Simulation summary

| formula | symmetry | system | experimental value | functional | remark | calculated E$_{gap}$ [eV] |
|---|---|---|---|---|---|---|
| rock-salt PbTe | - | - | band gap = 0.32 eV (direct) | WC | - | 0.6 |
| HfNbO4 | Pmmn | - | - | PW91 | - | 0.0 |
| AgCu$_3$Al | R3m, No. 160 | - | - | LAK | - | 0.0 |
| zinc-blende AlP | - | - | band gap = 2.49 eV (300 K, indirect) | HSE06@PBE | - | 2.4 |
| SiGe | Pmm2, No. 25 | - | Si0.5Ge0.5 (alloy, amorphous): optical gap = 1.43 eV (film, hydrogenated a-Si,Ge:H, about 50 at.% Ge, magnetron sputtered, Tauc plot) | DFT-r2SCAN | - | 0.6 |
| CuMnSeTe | Fmm2, No. 42 | - | - | DFT (LDA) | not the ground state | 0.0 |
| BAlN$_2$ | P$\bar{4}$m2, No. 115 | -0.5% (001) biaxial strain | - | HSE06@PBE | - | 4.5 |
| alpha-SnS | - | - | band gap = 1.1 eV (orthorhombic, approximate) | DFT-PBE | - | 0.8 |
| LuAgNF | R3m, No. 160 | - | - | HSE06@PBE | - | 1.7 |
| Zn$_5$STe$_4$ | R3m, No. 160 | - | - | PBEsol0 | - | 2.1 |
| CaCdO$_2$ | P4/mmm, No. 123 | - | Cd0.5Ca0.5O (alloy, Fm-3m): optical gap = 2.83 eV | DFT-r2SCAN | - | 0.0 |
| La2FeScO6 | R-3 | +1.5% uniaxial strain along [0001] | - | WC | - | 0.2 |
| rutile SnO$_2$ | - | - | band gap = 3.6 eV (n-type) | DFT-HSE06 | - | 2.7 |
| TaW$_2$Mo | P2/m, No. 10 | -2% uniaxial deformation along [010] | - | DFT-PBEsol | - | 0.0 |
| perovskite CaTiO$_3$ | Pnma, No. 62 | +1% (001) biaxial strain | unstrained CaTiO3 (perovskite, Pnma): band gap = 3.5 eV (approximate) | DFT-r2SCAN | - | 2.8 |
| InY$_2$AlN$_4$ | P3m1, No. 156 | +1% (0001) biaxial strain | - | DFT-PBE | - | 1.1 |
| ZnSnH6 | Imma | - | - | HSE06@PBE | - | 0.9 |
| Ta2Mo2S5Se3 | Pm | - | - | DFT-HSE06 | - | 0.0 |
| NbVN$_2$ | Pmm2, No. 25 | -0.8% (001) biaxial strain | - | DFT-PBE | - | 0.0 |
| BiSbTe$_3$ | - | two-dimensional (2D) nanosheet, in-plane ε$_{xx}$ = ε$_{yy}$ = +3.2% | - | DFT (LDA) | - | 0.5 |
| SnGe$_2$N$_4$ | R3m, No. 160 | +2.4% (0001) biaxial strain | - | rev-vdW-DF2 | - | 0.4 |
| SrAl$_2$ZrO$_6$ | R32, No. 155 | - | - | HSE06@PBE | - | 5.5 |
| GeSi$_9$ | Cm, No. 8 | under 3 GPa | - | DFT-r2SCAN | - | 0.7 |
| Fe$_7$O$_8$ | R$\bar{3}$m, No. 166 | -3% uniaxial deformation along [0001] | - | DFT (LDA) | - | 0.0 |
| Tl2N2O3S3 | Pm | - | - | DFT-PBEsol | - | 0.5 |
| w-BN | - | +3% uniaxial deformation along [0001] | unstrained BN (h-BN, P63/mmc): band gap = 6.1 eV | GW (G₀W₀@PBE) | - | 6.8 |
| YAlN$_2$ | P4/mmm, No. 123 | - | - | PBE+D2 | - | 0.3 |
| FeCo$_2$PtB$_4$ | Pm, No. 6 | - | - | DFT-PBE | - | 0.0 |
| KI | Fm-3m | at 4.5 GPa | KI (rocksalt, Fm-3m) at ambient pressure: band gap = 6.3 eV (80 K, direct, Γ15(3/2)-Γ1 interband threshold, optical absorption) | HSE06@PBE | - | 5.4 |
| Ga$_7$BP$_8$ | Pm, No. 6 | constrained to the Ga$_7$BAs$_8$ lattice | - | HSE06@PBE | - | 1.5 |
| Sn$_2$SeTe | - | two-dimensional (2D) nanosheet | - | HSE03 | - | 0.6 |
| GaAlNP | P3m1, No. 156 | +1.6% biaxial strain parallel to (0001), zero out-of-plane strain | - | DFT-PBE | - | 0.0 |